How well do first-principles methods describe NdAu2In4 (Pnma)?

Volume: calculated: DFT (r2SCAN) 23.06 Å³/atom | lab: 22.45 Å³/atom (293 K, diffraction)